Calculations on Be_Al in hexagonal indium aluminum sulfide (InAlS3) in P6_1, no. 169 with the study of a defect (r²SCAN, against HSE06's band edges) yield an E_form (mid-gap Fermi level, growth conditions favoring the defect) of 0.62 eV.

With r²SCAN+rVV10, we obtain for orthorhombic Ni-Bi compound NiBi in Pmma, no. 51 a bulk modulus B_0 of 74 GPa.

Calculations on rutile SnO2 in P42/mnm with DFT-HSE06 yield a formation energy per atom of -1.68 eV/atom. As measured, it has a formation enthalpy of -577.63 kJ/mol (tetragonal, 298 K).

With DFT-r2SCAN, we obtain for BeGeO3 in P63cm a volume per atom of 8.7 Å³/atom.

Calculations on orthorhombic barium lutetium telluride (BaLu2Te4) in Pnma, no. 62 with r²SCAN+rVV10 yield a bulk modulus B_0 of 46 GPa.

With DFT-r2SCAN, we obtain for AlB2-type ScB2(10-11) in P6/mmm, no. 191 a work function Φ of 3.74 eV. As measured, ScB2 (P6/mmm) has a work function of 2.9 eV (Richardson constant 4.6, thermionic emission).

Calculations on orthorhombic cesium vanadium oxide (CsVO3) in Pbcm, no. 57 with DFT-HSE06 yield a calculated smallest direct gap of 4.73 eV and a calculated SOC-corrected band gap of 4.71 eV. In the lab, CsVO3 (Pbcm) shows an optical gap of 3.37 eV (powder, indirect, Tauc plot).

With DFT-HSE06, we obtain for rhombohedral lithium copper aluminum oxide (Li7CuAl8O16) in R-3m, no. 166 a net magnetic moment μ of 0.00 μB/atom.

Calculations on P_S in triclinic Cu1 Li4 Mg2 Rb5 S9 Te1 Zn3 in P1, no. 1 with the study of a defect (r²SCAN+rVV10, against HSE06's band edges) yield an E_form (mid-gap Fermi level, growth conditions favoring the defect) of 1.67 eV.

With DFT-r2SCAN, we obtain for tetragonal Ca1 Li1 O4 P1 in I-4, no. 82 a calculated VBM–CBM gap of 6.45 eV.

Calculations on MgAl2O4 spinel(100) in Fd-3m, no. 227 with r²SCAN+rVV10 yield a surface energy per unit area of 1.59 J/m2. Experiment gives MgAl2O4 (spinel, Fd-3m) a mean surface energy of 1.8 J/m² (surface enthalpy, derived indirectly, oxide melt solution calorimetry).

Calculations on the (103) surface of Zr2Ge in I4/mcm with DFT-r2SCAN yield a work function Φ of 3.59 eV.

Calculations on Sm2O3 in C2/m with r²SCANh yield a ρ of 7.78 g/cc. Experimentally, Sm2O3 (C2/m) has a density of 7.43 g/cm³ (monoclinic).

With r²SCAN, against HSE06's band edges, we obtain for H_i in tetragonal Nb1 O12 Sc1 Si3 Zr1 in I4_1md, no. 109 a donor ionization energy of 0.81 eV, a deepest defect level measured from the nearest band edge of 0.81 eV and a formation energy of interstitial H⁺ with the Fermi level at the valence band maximum (H2 gas reference) of -2.06 eV.

With DFT-r2SCAN, we obtain for trigonal C1 Sc3 Se2 in P-3m1, no. 164 a bulk modulus B_0 of 105 GPa.

With r²SCAN+rVV10, we obtain for monoclinic Ge in C2/m, no. 12 a volume per atom of 22.9 Å³/atom. Experiment gives Ge (Fd-3m) a volume of 22.63 Å³/atom (diffraction).

With DFT-r2SCAN, we obtain for orthorhombic tungsten molybdenum selenide (WMo2Se6) in Cmcm, no. 63 a ρ of 7.21 g/cc, an energy above the lowest-energy combination of other phases of -3 meV atom⁻¹ and a cohesive energy of 4.53 eV/atom.

With DFT-r2SCAN, we obtain for orthorhombic Ag2 Si1 Te3(010) in Cmc2_1, no. 36 a surface energy per unit area of 0.19 J/m2.

Calculations on a neutral N vacancy in RaHfN2 in P4/nmm with DFT-r2SCAN yield a change in net magnetic moment per vacancy of 0.00 μB.

With DFT-r2SCAN, we obtain for triclinic Ga1 O6 Sc1 Ti1 Zn1 in P-1, no. 2 a volume per atom of 11.4 Å³/atom.

Calculations on tetragonal silver copper tantalum telluride (Ag2CuTaTe4) in P-42m, no. 111 with DFT-r2SCAN yield a net magnetic moment μ of 0.00 μB/atom.

Calculations on BeCoAlO4 in Pnma with DFT-HSE06 yield a calculated smallest direct gap of 4.18 eV.

With DFT-r2SCAN, we obtain for monoclinic Ge2 N4 Si1 in P2_1/m, no. 11 a modulus of rigidity of 100 GPa and a modulus of elasticity of 259 GPa.

Calculations on Cu6B3CN4 in P3m1 with r²SCAN+rVV10 yield a net magnetic moment μ of 0.00 μB/atom.

Calculations on tetragonal calcium thorium antimonide (CaThSb2) in P4/mmm, no. 123 with DFT-r2SCAN yield a net magnetic moment μ of 0.00 μB/atom.

Calculations on Mg2S2Cl3 in P-1 with DFT-r2SCAN yield a formation energy per atom of -1.55 eV/atom.

With DFT-r2SCAN, we obtain for hexagonal lutetium telluride (Lu4Te5) in P6_3/mmc, no. 194 a volume per atom of 31.2 Å³/atom.

With DFT-r2SCAN, we obtain for Ti2GeSi3 in C2 a volume per atom of 14.4 Å³/atom.

With DFT-r2SCAN, we obtain for a neutral Sr vacancy in SrY2Ge4O12 in P4/nbm (Sr-rich) a formation energy E_f of 12.35 eV.

Calculations on triclinic Al7 Li3 Mg1 Sb4 Te8 Zn1 in P1, no. 1 with r²SCAN+rVV10 yield a net magnetic moment μ of 0.00 μB/atom.

With DFT-r2SCAN, we obtain for SrTeO4 in Pbcn a ρ of 5.02 g/cc, an energy above the lowest-energy combination of other phases of -112 meV atom⁻¹ and a cohesive energy of 4.53 eV/atom.

Calculations on Ni3Ga3Al in R3m with DFT-r2SCAN yield a ρ of 7.51 g/cc, an energy above the lowest-energy combination of other phases of 50 meV atom⁻¹, a cohesive energy of 4.17 eV/atom and a Fermi-level density of states of 0.44 per eV per atom.